{"compound": "CuC5NH3I4", "space_group": "P-1", "method": "HSE06", "calculated Eg [eV]": 2.0}
{"compound": "K3Hg2ZnF9", "space_group": "P-3m1", "method": "HSE06", "calculated Eg [eV]": 3.1}
{"compound": "NaAg4F5", "space_group": "I4/m", "method": "HSE06", "calculated Eg [eV]": 1.8}
{"compound": "potassium palladium(II) chloride", "space_group": "P4/mmm", "method": "r2SCAN+rVV10", "calculated Eg [eV]": 1.6, "experimental value": "optical gap = 1.83 eV (single crystal, 8 K, optical absorption)"}